At the HSE06+D3(BJ) level, C₂H₆Zn (P2₁/c) shows a calculated smallest valence-to-conduction band gap at the same k-point of 5.718 eV. At the r²SCAN+rVV10 level, PdS₆Br₂ (P1̄) (ε_[001] = +1%, uniaxial) shows a calculated smallest valence-to-conduction band gap at the same k-point of 1.201 eV. Measurements on ZnTe (F-43m) find a band gap of 2.2 eV (approximate). At the GGA-PBEsol level, ZnTe (P63mc) (started as P63mc (form 1)) shows a calculated smallest valence-to-conduction band gap at the same k-point of 1.245 eV. In the lab, Ca3GeO (Imma) at ambient pressure shows a band gap of 0.8 eV (powder, diffuse reflectance). According to r²SCAN, cubic inverse perovskite Ca₃GeO (at 3 gigapascals) has a calculated smallest valence-to-conduction band gap at the same k-point of 0.181 eV. At the rev-vdW-DF2 level, MgSn5O6 (P4mm) shows a calculated smallest valence-to-conduction band gap at the same k-point of 1.519 eV. At the HSE level, Pb₃Mg₂Se₅ (R3̄m) (+2% (112̄0) biaxial strain, out-of-plane dimension fixed) shows a calculated smallest valence-to-conduction band gap at the same k-point of 1.178 eV, a strain energy E_s of 7.856 meV per atom and a mean in-plane normal stress in the tension-positive convention of 2.380 GPa. At the GGA-PBEsol level, Ruddlesden-Popper Sr₂TiO₄ (I4/mmm) (ε_[110] = +1.5%, uniaxial) shows a calculated smallest valence-to-conduction band gap at the same k-point of 2.105 eV. At the HSE level, K₂SeF₂Cl₄ (I4/mmm) shows a calculated smallest valence-to-conduction band gap at the same k-point of 3.737 eV and a m_h* (harmonic average over directions) of 1.630 m0. At the HSE06+D3 level, Zr₂TiSn₂Se₁₀ (P3m1) (ε_[11̄00] = -2.4%, uniaxial) shows a calculated smallest valence-to-conduction band gap at the same k-point of 0.848 eV, a strain energy E_s of 4.857 meV per atom and a uniaxial stress σ (positive in tension) of -2.699 GPa. At the HSE level, LiTiRhSn (F4̄3m) shows a calculated smallest valence-to-conduction band gap at the same k-point of 2.130 eV. Experimentally, unstrained SrAl2O4 (P21) has an optical gap of 6.5 eV (onset of fundamental absorption in VUV spectra). At the HSE level, SrAl₂O₄ (P2₁) ((010) in-plane biaxial strain of -1.5%) shows a calculated smallest valence-to-conduction band gap at the same k-point of 6.137 eV and a median optical excitation energy of 13.15 eV. According to r²SCAN+rVV10, Zr₂Hf₂PtSe₁₀ (P3m1) has a calculated smallest valence-to-conduction band gap at the same k-point of 1.116 eV. At the mBJ level, TiSiO₄ (Pmmm) ((001) in-plane biaxial strain of -3%) shows a calculated smallest valence-to-conduction band gap at the same k-point of 2.195 eV. According to HSE12, Sn2Cd3S3Se2 (Imm2) has a calculated smallest valence-to-conduction band gap at the same k-point of 1.673 eV. At the PBEsol0 level, CdI2-type NiO₂ (ε_[11̄00] = +0.8%, uniaxial) shows a calculated smallest valence-to-conduction band gap at the same k-point of 3.594 eV. According to AK13, Pb₂HgZn₂Te₅ (R3m) (at the lattice parameters of Cd₂HgZn₂Te₅) has a calculated smallest valence-to-conduction band gap at the same k-point of 0.992 eV. Experimentally, Tl2GeSe3 (P-1) has a band gap of 1.7 eV (triclinic). According to GGA-PBEsol, Tl₂GeSe₃ (P1̄) has a calculated smallest valence-to-conduction band gap at the same k-point of 0.977 eV. According to GGA-PBEsol, LiBa2O6I (Fm-3m) (remark: doubtful) has a calculated smallest valence-to-conduction band gap at the same k-point of 2.273 eV. At the TM level, Mg₄Zn₃CdTe₈ (C2) shows a calculated smallest valence-to-conduction band gap at the same k-point of 1.966 eV. At the HSE level, PdPtSe₂O₆ (P1̄) (ε_[001] = -1%, uniaxial) shows a calculated smallest valence-to-conduction band gap at the same k-point of 2.909 eV. According to DFT-LDA, C₆H₄BrNO (P2₁/c) has a calculated smallest valence-to-conduction band gap at the same k-point of 2.431 eV. According to HSE, CaSn₂Te₃ (P3̄m1) (+2% (0001) biaxial strain, out-of-plane dimension fixed) has a calculated smallest valence-to-conduction band gap at the same k-point of 1.008 eV, a m_h* (harmonic average over directions) of 0.172 m0, a strain energy E_s of 7.254 meV per atom and a mean in-plane normal stress in the tension-positive convention of 1.745 GPa. At the HSE level, GaVO₄ (Cmcm) shows a calculated smallest valence-to-conduction band gap at the same k-point of 4.952 eV. At the r²SCAN level, Ti₄N₂O₅ (I4cm) (at the lattice parameters of Zr₄N₂O₅) shows a calculated smallest valence-to-conduction band gap at the same k-point of 1.769 eV.